Ta8Rh2GaSn (space group P422); PET-OMAD-S (machine-learned potential); bulk modulus 199 GPa
hexagonal ZrAuGa (space group P6₃mc, #186), (112̄0) face, 6.5 Å slab; DFT (r2SCAN); WF 4.6 eV
orthorhombic ZrPdSi (space group Pnma, #62); DFT (r2SCAN); cell parameter a 6.635 Å; b 3.900 Å; cell parameter along the c axis 7.612 Å; vs measured: a = 6.59, b = 3.89, c = 7.57 Å (quoted from experiment, on the paper's own axes)
Li2SeI6 (space group R-3); MS0; effective mass of electrons 0.98 mₑ